According to HSE06, YAuOSe (Cmme) (remark: doubtful) has a directionally averaged hole effective mass (harmonic mean) of 0.299 m₀.
According to r²SCAN, BaCaGa (I4mm) has a cell volume per atom of 36.1 Å³/atom.
At the PBEsol level, bismuth sulfide (R-3c) shows a mass per unit volume of 6.282 g/cc, an average distance from each atom to its closest neighbor of 2.786 Å, an a-axis length of 7.123 Å, a unit-cell parameter c of 18.56 Å and an average distance from the S site to its 8 nearest neighbors of 3.238 Å. Experimentally, Bi2S3 (bismuthinite, stibnite type, Pnma) has a density of 6.8081 g/cm³ (299 K, X-ray diffraction).
At the r²SCAN level, Al4InP3Se3 (Pmm2) shows an electron effective mass of 0.38 m₀.
According to r²SCAN, LiAlSe2O8 (C2/m) has a lowest optical-branch frequency at the BZ center (negative for an imaginary mode) of 127.7 1/cm, an average high-frequency dielectric constant of 2.892 and a n<sub>∞</sub> (orientational average) of 1.701.
According to PBEsol, TaRu<sub>2</sub>Pt (I-4m2) has a bulk resistivity at room temperature of 17.8 uOhm cm.
According to WC, trigonal barium disilicide has a cell volume per atom of 24.6 Å³/atom. In the lab, BaSi2 (P-3m1) shows a volume of 25.20 Å³/atom (diffraction).
According to LDA, trigonal dititanium carbide (R-3m) has a formation energy of -0.72 eV/atom.
According to PBEsol, CdRuNiPb (F-43m) has a C44 of 62.71 GPa and a Poisson's ratio (Voigt–Reuss–Hill average) of 0.409.
At the PBEsol level, CaPb4Se4S (I4/m) shows an electron effective mass of 0.23 m₀.
According to vdW-DF2, BaAgGa<sub>3</sub> (I-4m2) (at the lattice parameters of BaMgGa<sub>3</sub>) has a density of electronic states g(E) within roughly 0.2 eV on either side of the Fermi level of 0.500 states/eV per atom.
According to PET-MAD-S 1.6 (machine-learned potential), Mo<sub>2</sub>AlRh (P4/mmm) has a formation energy of -0.29 eV/atom.
According to GW (G0W0 from r²SCAN), Sc<sub>2</sub>InGaN<sub>4</sub> (R3m) has a calculated minimum direct band gap of 2.533 eV.
According to PBEsol, Al2NP (Cm) has a lowest optical-branch frequency at the BZ center (negative for an imaginary mode) of 116.5 1/cm.
At the WC level, V<sub>2</sub>MoRu (P4/mmm) (remark: doubtful: it includes the strain energy of another functional's geometry) shows a formation energy of -0.25 eV/atom.
According to DD-r²SCANH, Cs2RbRhCl6 (Fm-3m) (+4.5% shear strain between [110] and [001]) has a calculated bandgap of 5.49 eV.
At the LDA level, Sc2N (P63mc) shows a cell volume per atom of 15.2 Å³/atom.
According to AM05, MgIn<sub>2</sub>GeN<sub>4</sub> (I-4) has a directionally averaged hole effective mass (harmonic mean) of 0.308 m₀.
At the PBEsol level, BaSrCa<sub>2</sub>I<sub>8</sub> (Immm) shows an electron effective mass of 0.55 m₀.
According to LDA, Co4Al3Si (P4/mmm) has a net spin moment of 0.04 μB/atom.
According to LDA, TaMoAs2 (Imm2) has a bulk modulus K of 206 GPa.
According to HSE06, MgCuPdZn (F-43m) has a calculated bandgap of 0.00 eV.
At the r²SCAN level, V<sub>6</sub>AlGe (Pm-3) shows a cell volume per atom of 13.5 Å³/atom.
According to HSE06, CoPd<sub>2</sub>In<sub>2</sub> (P3m1) has a calculated bandgap of 0.00 eV.
At the rSCAN level, TaAgCu<sub>2</sub> (P4/mmm) shows a cell volume per atom of 14.6 Å³/atom.
According to GLLB-SC, HfSiC<sub>2</sub> (P6<sub>3</sub>mc) (at the lattice parameters of TiSiC<sub>2</sub>) has a calculated bandgap of 1.81 eV.
According to LDA, AlB<sub>3</sub>P<sub>4</sub> (Cm) (+1.6% (010) biaxial strain) has a calculated minimum direct band gap of 0.635 eV.
At the MS2 level, RuNi3Si2 (P4mm) shows a cell volume per atom of 11.5 Å³/atom.
According to r²SCAN+SOC, PdCd2Au (Fmmm) has a cell volume per atom of 17.7 Å³/atom.
At the PET-OMat-S (machine-learned potential) level, Mg<sub>3</sub>Y<sub>3</sub>AuSi<sub>2</sub> (P-62m) shows a cell volume per atom of 21.8 Å³/atom.
At the r²SCAN+D3(BJ)-ATM level, Zn2HfSnO6 (R3) shows a formation energy of -2.28 eV/atom.
According to r²SCAN, scheelite LuNbO4 (I41/a) has a cell volume per atom of 11.9 Å³/atom.